| Formula | Space group | System | Theory | Remark | Result | observed |
|---|---|---|---|---|---|---|
| CaNi4O8 | R-3m | (0001) in-plane biaxial strain of +1% | r2SCAN | - | maximum spin magnetic moment on a single atom 1.690 Bohr magnetons; ΔE vs. the undeformed cell 2.423 meV atom⁻¹; average in-plane stress (tensile positive) 3.272 GPa | - |
| CuO6V2 | P-1 | under uniaxial strain of +1% in the [001] direction, other dimensions fixed | r²SCAN+rVV10 | - | maximum spin magnetic moment on a single atom 0.679 Bohr magnetons | unstrained CuO6V2 (triclinic, P-1): ordered moment = 0.7 μB (for Cu, 0 K, powder neutron diffraction with NMR extrapolation) |
| CuNbVO6 | P1 | - | r2SCAN | - | maximum spin magnetic moment on a single atom 0.640 Bohr magnetons | - |
| BaIrO6Pd | P312 | (0001) in-plane biaxial strain of -2.4% | LAK | - | maximum spin magnetic moment on a single atom 1.599 Bohr magnetons | - |
| Cu3O4U | I4/mmm | - | LDA+U | - | maximum spin magnetic moment on a single atom 1.166 Bohr magnetons | - |
| AgAsCuO4 | I-4 | under +4.5% shear between [100] and [001] | HISS | - | maximum spin magnetic moment on a single atom 0.823 Bohr magnetons; ΔE vs. the undeformed cell 1.820 meV atom⁻¹; stress in shear 0.913 GPa | - |
| AuFr2I6Mo | Fm-3m | - | PBEsol | - | maximum spin magnetic moment on a single atom 2.390 Bohr magnetons | - |
| CCaMnO6Si | R3 | - | PBEsol+SOC | - | maximum spin magnetic moment on a single atom 4.498 Bohr magnetons; largest single-atom μ_orb (magnitude) 0.000 Bohr magnetons | - |
| RbCeS2 | R-3m | -1.2% uniaxial strain along [1-100] | PBEsol | - | maximum spin magnetic moment on a single atom 0.894 Bohr magnetons; ΔE vs. the undeformed cell 0.781 meV atom⁻¹; uniaxial stress σ (positive in tension) -0.721 GPa | - |
| NiO8Re2 | P-3m1 | +3% (0001) biaxial strain, out-of-plane dimension fixed | r²SCAN+rVV10 | - | maximum spin magnetic moment on a single atom 1.730 Bohr magnetons; ΔE vs. the undeformed cell 11.24 meV atom⁻¹; average in-plane stress (tensile positive) 3.721 GPa | - |
| Fr2MoAgI6 | Fm-3m | - | PBEsol+SOC | - | maximum spin magnetic moment on a single atom 2.401 Bohr magnetons; largest single-atom μ_orb (magnitude) 0.004 Bohr magnetons | - |
| SrCuO6I | P312 | +1.5% uniaxial strain along [1-100] | r²SCAN+D4 | - | maximum spin magnetic moment on a single atom 1.016 Bohr magnetons; ΔE vs. the undeformed cell 1.338 meV atom⁻¹; uniaxial stress σ (positive in tension) 2.125 GPa | - |
| MgMoF6 | R-3 | - | r2SCAN | doubtful: it relaxed to a cell whose proportions differ from the given one's by over 8% | maximum spin magnetic moment on a single atom 1.287 Bohr magnetons | - |
| BaCo2F6 | P-31m | +1.6% uniaxial strain along [11-20] | HSE06 | - | maximum spin magnetic moment on a single atom 2.742 Bohr magnetons; ΔE vs. the undeformed cell 0.650 meV atom⁻¹; uniaxial stress σ (positive in tension) 0.842 GPa | - |
| Cl6MnPt | R-3 | - | r²SCAN+rVV10 | - | maximum spin magnetic moment on a single atom 4.534 Bohr magnetons | - |
| F6HfMn | R-3 | - | WC | - | maximum spin magnetic moment on a single atom 4.458 Bohr magnetons | - |
| Ba2LaO6Ru | R-3 | uniaxial strain ∥ [11-20]: -1% | mTASK | not the ground state | maximum spin magnetic moment on a single atom 2.242 Bohr magnetons | unstrained Ba2LaO6Ru (P-1): ordered moment = 1.96 μB (powder, for Ru, neutron diffraction) |
| F4MoN2 | P-1 | - | vdW-DF2 | - | maximum spin magnetic moment on a single atom 1.699 Bohr magnetons | - |
| CuGdO2 | P63/mmc | under 4.5 GPa pressure | BLYP+U | - | maximum spin magnetic moment on a single atom 6.833 Bohr magnetons | - |
| F6MoV | R-3 | - | HISS | - | maximum spin magnetic moment on a single atom 2.038 Bohr magnetons | - |
| orthorhombic CuGeO3 | - | uniaxial strain ∥ [010]: -1.5% | rVV10 | not the ground state | maximum spin magnetic moment on a single atom 0.646 Bohr magnetons; ΔE vs. the undeformed cell 2.408 meV atom⁻¹; uniaxial stress σ (positive in tension) -4.168 GPa | - |
| Cl4CrF2W | P-1 | - | HISS | - | maximum spin magnetic moment on a single atom 3.245 Bohr magnetons | - |
| S2Te2TiW | P-6m2 | - | r²SCAN+rVV10+SOC | - | maximum spin magnetic moment on a single atom 0.142 Bohr magnetons; largest single-atom μ_orb (magnitude) 0.015 Bohr magnetons | - |
| B2FeO6Y | R-3 | - | mTASK | not the ground state | maximum spin magnetic moment on a single atom 4.354 Bohr magnetons | - |